Zr10AlPb6Sn intermetallic (P-31m, trigonal), +2.25% uniaxial strain along [11-20]
functional: PBEsol
density of states within about 0.4 eV of the Fermi energy: 0.616 states/eV per atom
E_strained − E_unstrained: 5.669 meV per atom
longitudinal stress in uniaxial tension (+) or compression (−): 3.623 GPa

BaSnO3 (Pm-3m), on the lattice of BaFeO3
functional: r²SCAN
bulk modulus K: 299 GPa
lab value: unstrained BaSnO3 (Pm-3m): bulk modulus 145.8 GPa (polycrystal, 95% dense, ultrasonic pulse-echo)

GaSe, sheet, on the lattice of GaTe
functional: PBE+D3(BJ)
E_vac − E_VBM: 5.70 eV

magnesium zinc selenide MgZnSe2 (P3m1, trigonal), -1.6% biaxial strain in the (0001) plane
functional: PET-MAD-S 1.6 (machine-learned potential)
remark: without LO-TO splitting
ω_max(Γ): 304 cm⁻¹

cubic GeTe (Fm-3m)
functional: LDA
V/N: 25.4 Å3/atom
lab value: volume 26.81 Å³/atom (diffraction)

Sc3BSn (Pm-3m)
functional: LDA
V/N: 18.8 Å3/atom
lab value: volume 19.10 Å³/atom (diffraction)

Ge3Si5 (P3m1, trigonal), +1.12% shear strain between [1-100] and [0001]
functional: PBEsol
E_strained − E_unstrained: 0.366 meV per atom
shear stress σ_s: 0.497 GPa

Al3Mn intermetallic (Pm-3m, cubic)
functional: LDA
density of states within about 0.2 eV of the Fermi energy: 0.582 states/eV per atom
average Fermi velocity: 3.964 10⁵ m/s
spin polarisation near the Fermi level: -42.70 %
largest single-site spin moment (m_max): 1.858 μ_B

CdZn3Se2Te2 (P-4m2, tetragonal)
functional: MACE-MPA-0 (machine-learned potential)
V/N: 28.3 Å3/atom

TaNbC (P3m1)
functional: PBEsol
V/N: 13.7 Å3/atom

vanadium selenide VSe2, two-dimensional (2D) nanosheet
functional: PBE
electron work function: 5.00 eV

TiTa5C6 (P-3m1)
functional: PBE
V/N: 11.0 Å3/atom

WSeTe, two-dimensional (2D) nanosheet, +2% biaxial strain in its plane
functional: rev-vdW-DF2
electron effective mass m*: 0.34 m_0

tantalum niobium nitride TaNbN2 (P-6m2, hexagonal)
functional: PBEsol
V/N: 10.4 Å3/atom

CoPt (R-3m), at 4 GPa
functional: WC
density of states within about 0.2 eV of the Fermi energy: 1.000 states/eV per atom
average Fermi velocity: 4.142 10⁵ m/s
spin polarisation near the Fermi level: -62.76 %
largest single-site spin moment (m_max): 1.865 μ_B
lab value: CoPt (CuAuI type, P4/mmm) at ambient pressure: ordered moment 1.6 μB (for Co, ordered)

Ru3WO8 (R-3)
functional: PET-OMAD-S (machine-learned potential)
V/N: 9.6 Å3/atom

Cu2Al3 intermetallic (P-3m1, trigonal), -1.6% biaxial strain in the (0001) plane
functional: PBEsol
density of states within about 0.2 eV of the Fermi energy: 0.240 states/eV per atom
E_strained − E_unstrained: 6.526 meV per atom
avg. in-plane stress (+ = tension): -4.593 GPa

Be2Cd2SeTe3 (C2, monoclinic)
functional: PBEsol
S-wave velocity of the polycrystalline material: 2.099 km/s
θ_D^el: 236.1 K

lithium copper iodide LiCuI2 (Pmn2_1, orthorhombic)
functional: PBEsol
V/N: 28.7 Å3/atom

samarium manganese phosphide SmMnP (Cmcm, orthorhombic)
functional: PBE
remark: 4f levels left out
calculated E_g sampled on the k-grid (possibly larger than the full-zone gap, set to 0 when less than 0.1 eV): 0.00 eV

FePt4Ni3 intermetallic (P4mm, tetragonal)
functional: EAM (force field)
V/N: 12.7 Å3/atom

KMn3NbO9 (Pmn21)
functional: r²SCAN
magnetization M: 0.64 μB/atom

Ti2SiN4 (I-42d)
functional: PBE
directionally averaged hole effective mass (harmonic mean): 1.252 m_0

wurtzite CdTe
functional: PET-OMAD-S+D3(BJ) (machine-learned potential)
bulk modulus K: 45 GPa
lab value: CdTe (phase not stated): bulk modulus 42.4 GPa (298 K, adiabatic, from measured elastic constants)

BAlN2 (P-4m2, tetragonal), -0.5% biaxial strain in the (001) plane
functional: PBEsol
E_strained − E_unstrained: 0.798 meV per atom
avg. in-plane stress (+ = tension): -2.500 GPa

SnSiO4 (F-43m, cubic)
functional: LDA
bulk modulus K: 111 GPa

yttrium lutetium oxide YLuO3 (P3m1, trigonal)
functional: SevenNet-l3i5 (machine-learned potential)
lowest optical phonon frequency at Γ (imaginary shown as negative): 112.3 cm⁻¹

indium gallium aluminum nitride InGaAlN3 (Cmc2_1, orthorhombic), +1.5% biaxial strain in the (010) plane, other dimensions held
functional: HSE06@PBE
calculated band-gap energy: 2.43 eV

HfSnS2Se2, two-dimensional (2D) nanosheet
functional: LDA
unit-cell edge length a: 3.618 Å
lattice parameter b: 6.420 Å
mean nearest-neighbour distance: 2.573 Å
vertical distance between the top and bottom atoms: 3.248 Å

GaScNAs (P3m1), on the lattice of GaAlNAs
functional: PBEsol
mean nearest-neighbour distance: 2.055 Å
average nearest-neighbor distance at the 3-coordinate Sc site: 2.057 Å

strontium zirconium ruthenium oxide Sr2ZrRuO6 (P4/mmm, tetragonal)
functional: PBEsol
V/N: 12.9 Å3/atom

CrB-type ZrNi, -2.4% biaxial strain in the (001) plane
functional: LDA
density of states within about 0.2 eV of the Fermi energy: 0.710 states/eV per atom
average Fermi velocity: 2.885 10⁵ m/s